DFT results

| compound | space group | case | theory | remark | result | observed |
|---|---|---|---|---|---|---|
| Si3H | - | two-dimensional crystal, 2L, parallel, top-layer H over bottom-layer Si | rev-vdW-DF2 | - | interlayer binding energy of the bilayer 0.210 J/m2 | - |
| BaSrMn2O6 | No. 187 | m/n superlattice, m = 1, n = 1 | r²SCAN | - | electron effective mass m* 0.95 m₀ | - |
| Cd2ZnS3 | P3m1 | - | PBEsol | - | unit-cell edge length a 4.000 Å; c-axis length 9.907 Å; calculated density 4.674 g/cc; ⟨d_NN⟩ 2.421 Å; average distance from S to its 4 nearest neighbors 2.461 Å | - |
| CaMgAsBr | No. 25 | - | PBEsol | - | calculated density 2.875 g/cc; ⟨d_NN⟩ 2.672 Å; unit-cell edge length a 4.628 Å; b 4.730 Å; c-axis length 5.783 Å; average distance from Br to its 4 nearest neighbors 2.857 Å | - |
| cubic Laves phase ZrIr2 | - | - | r²SCAN | doubtful: it includes the strain energy of another functional's geometry | E_form -0.75 eV per atom | - |
| NiWNb2Mo4 | No. 129 | m/n superlattice, m = 2, n = 2 | PET-OMat-S (machine-learned potential) | - | polycrystalline shear modulus in the Voigt-Reuss-Hill approximation 75.09 GPa; E_VRH 201.7 GPa | - |
| Cu2MnSnSe2S2 | Fmm2 | 1 + 1 superlattice | PET-OMat-S (machine-learned potential) | - | elastic Debye temperature θ_D 249.7 K | - |
| GeBrI | - | sheet, two layers, turned 180°, I over Br | HSE06 | - | calculated E_g 2.65 eV | - |
| TiSe2 | No. 122 | - | SevenNet-l3i5 (machine-learned potential) | - | cell volume per atom 33.7 Å³ per atom | TiSe2 (P-3m1): volume 21.80 Å³/atom (diffraction) |
| HfSe2 | - | two-dimensional crystal, 2L, parallel, top-layer Se over bottom-layer Hf | revTPSS | - | IP 5.55 eV | - |
| Co2Ni2CuPd | No. 156 | m/n superlattice, m = 1, n = 1 | PET-OMat-S (machine-learned potential) | - | polycrystalline shear modulus in the Voigt-Reuss-Hill approximation 78.68 GPa; E_VRH 205.4 GPa; C11 311.2 GPa; C12 127.2 GPa; C13 97.53 GPa; C33 315.9 GPa | - |
| GaS | - | two-dimensional crystal, 2L, parallel, top-layer S over bottom-layer Ga | SCAN | - | calculated E_g 2.39 eV | - |
| ThAu | No. 63 | - | PBEsol | - | DOS near E_F (about ±0.4 eV) 0.988 states/eV per atom | - |
| PdPtNi2Ge4 | No. 6 | m/n superlattice, m = 1, n = 1 | PBEsol | - | calculated E_g 0.00 eV | - |
| diamond-cubic Ge | - | - | Tersoff (force field) | - | cell volume per atom 22.6 Å³ per atom | volume 22.63 Å³/atom (298 K, diffraction) |
| CoIrNi2Cu4 | No. 6 | m/n superlattice, m = 1, n = 1 | PET-OMat-S (machine-learned potential) | - | polycrystalline shear modulus in the Voigt-Reuss-Hill approximation 69.68 GPa; E_VRH 183.9 GPa; Voigt-Reuss-Hill Poisson ratio ν_VRH 0.320; polycrystalline longitudinal sound velocity 4.915 km s⁻¹; polycrystalline shear wave velocity 2.530 km s⁻¹; elastic Debye temperature θ_D 369.7 K | - |
| MgZnCd2Te4 | Pmm2 | 2 + 2 superlattice | PET-OMat-S (machine-learned potential) | - | E_form -0.56 eV per atom | - |
| InGaS2 | - | two-dimensional crystal, bilayer, 180° twist, S on top of In | rev-vdW-DF2 | - | calculated E_g 1.35 eV | - |
| GeGaSbTe4 | - | sheet, two layers, turned 180°, Te over Ga | LDA | - | calculated E_g 0.00 eV | - |
| InTe | - | two-dimensional crystal, bilayer, parallel stacking, Te over Te | RPBE+D3(BJ) | - | IP 5.14 eV | - |
| CsNaS | No. 129 | - | PET-MAD-S 1.6 (machine-learned potential) | - | cell volume per atom 29.9 Å³ per atom | volume 30.43 Å³/atom (diffraction) |
| YOCl | P4/nmm | - | SevenNet-0 (machine-learned potential) | - | E_form -3.11 eV per atom | formation enthalpy -1020 kJ/mol, or -3.53 eV/atom (powder, 298 K, oxide melt drop solution calorimetry) |
| In2AlGaSSe3 | P3m1 | 1 + 1 superlattice | rVV10 | - | directional harmonic mean hole mass ⟨1/m_h*⟩⁻¹ 0.197 m₀ | - |
| CoNiGe4 | P4/mmm | - | PBEsol | - | calculated E_g 0.00 eV | - |